Calculations on tetragonal ordered Sc0.5In0.5N in P4/mmm, #123 (-0.5% uniaxial strain along [100]) with GW (G0W0 from PBEsol) yield a calculated band gap of 1.10 eV.
Calculations on ZnInAlO4 in Imma (-4.5% uniaxial strain along [010]) with r²SCAN yield an energy relative to the unstrained cell of 15.51 meV/atom and a uniaxial stress, positive in tension of -10.05 GPa.
Calculations on tetragonal HfNb2CN2 in I4mm, #107 (on the lattice of HfZr2CN2) with LDA yield a density of states within about 0.2 eV of the Fermi level of 0.345 states/eV per atom.
Calculations on orthorhombic GeTaCSn in Pmm2, #25 with MACE-MPA-0 (machine-learned potential) (remark: doubtful: it relaxed to a cell whose proportions differ from the given one's by over 8%) yield a bulk modulus of 71 GPa.
Calculations on tetragonal AuGaTe2 in P4/nmm, #129 (+3% biaxial strain in the (001) plane) with PBE (remark: doubtful) yield an energy relative to the unstrained cell of 17.16 meV/atom.
With LDA, we obtain for orthorhombic VMoSi2 in Pmmm, #47 a formation energy of -0.25 eV/atom.
With PBE, we obtain for rhombohedral ScAlO3 in R32, #155 a volume of 10.3 Å³/atom. Experiment gives ScAlO3 (Pnma) a volume of 9.30 Å³/atom (283 K, diffraction).
With PBE+U, we obtain for monoclinic Li4VF8 in P2, #3 a largest spin moment on one atom of 0.990 μB.
Calculations on orthorhombic KGe3P3 in Pmc21, #26 with HSE03 yield a calculated smallest direct gap of 1.805 eV.
With HSE06@PBE, we obtain for monoclinic PdZnP4 in Pc, #7 a calculated band gap of 1.06 eV.
Calculations on PdCoSi in Amm2 with PBEsol yield a density of states within about 0.2 eV of the Fermi level of 0.750 states/eV per atom, a spin polarisation near the Fermi level of -32.19 % and a largest spin moment on one atom of 0.713 μB.
With vdW-DF-cx, we obtain for cubic LuIn3 in Pm-3m, #221 (on the lattice of LaIn3) a lowest optical phonon at the zone centre (negative if imaginary) of 64.94 cm⁻¹.